Calculated properties

DFT (PBE) run on tetragonal copper(II) hexafluorozirconate (CuZrF6) (space group I4/mmm) finished: volume = 17 Å³ per atom
DFT (r2SCAN) run on tetragonal Sr2TiO3F2 (space group P4/nmm) finished: volume = 14 Å³ per atom
DFT (PBE) run on tetragonal cerium titanium germanide CeTiGe (space group P4/nmm) finished: volume = 22 Å³ per atom
r2SCAN+rVV10 run on monoclinic cesium thorate (Cs2ThO3) (space group C2/m) finished: volume = 22 Å³ per atom
r2SCAN+U run on triclinic silver dichromate (Ag2Cr2O7) (space group P-1) finished: volume = 14 Å³ per atom; vs measured: volume 13.74 Å³/atom (diffraction)
r2SCANh run on trigonal cesium hafnium oxide Cs4Hf5O12 (space group P-3m1) finished: volume = 15 Å³ per atom
DFT (r2SCAN) run on triclinic lead gold fluoride PbAuF8 (space group P1) finished: volume = 14 Å³ per atom
DFT (r2SCAN) run on PbBiO2F (space group Cm) finished: volume = 18 Å³ per atom
DFT (r2SCAN) run on tetragonal lithium zinc nitride (LiZnN) (space group I-4) finished: volume = 10 Å³ per atom; vs measured: LiZnN (F-43m): volume 9.67 Å³/atom (diffraction)
DFT (r2SCAN) run on DyAgGe (space group P-62m) finished: volume = 20 Å³ per atom; vs measured: volume 20.39 Å³/atom (diffraction)
DFT (r2SCAN) run on bct5 silicon finished: volume = 17 Å³ per atom; vs measured: Si (Fd-3m): volume 20.02 Å³/atom (298 K, diffraction)
DFT (PBE) run on LuYCo10 (space group P6/mmm) finished: volume = 14 Å³ per atom
r2SCAN+rVV10 run on monoclinic B2P3 (space group Cm) finished: volume = 13 Å³ per atom
DFT (PBE) run on hexagonal dysprosium ruthenium boride DyRu3B2 (space group P6/mmm) finished: volume = 13 Å³ per atom; vs measured: volume 13.08 Å³/atom (diffraction)
DFT (r2SCAN) run on tetragonal potassium copper carbide KCuC2 (space group P42/mmc) finished: volume = 23 Å³ per atom; vs measured: volume 22.92 Å³/atom (diffraction)
DFT (r2SCAN) run on Mn2ScMoO6 (space group P1) finished: volume = 11 Å³ per atom
DFT (r2SCAN) run on LiGaSiTe4 (space group I-4) finished: volume = 31 Å³ per atom
r2SCAN+U run on cubic strontium manganese uranium oxide Sr2MnUO6 (space group Fm-3m) finished: volume = 14 Å³ per atom
DFT (r2SCAN) run on monoclinic rubidium lead vanadium oxide RbPbVO4 (space group P21/m) finished: volume = 21 Å³ per atom
r2SCAN+rVV10 run on KGaSn2S6 (space group P1) finished: volume = 26 Å³ per atom
r2SCAN+rVV10 run on triclinic copper tin bromide Cu2SnBr6 (space group P-1) finished: volume = 27 Å³ per atom
r2SCAN+U run on monoclinic Cd2VO3(PO4) (space group P21) finished: volume = 14 Å³ per atom
r2SCAN+rVV10 run on Rb2RaMgBr6 (space group Fm-3m) finished: volume = 39 Å³ per atom
DFT (r2SCAN) run on CaTiBi (space group P4/nmm) finished: volume = 26 Å³ per atom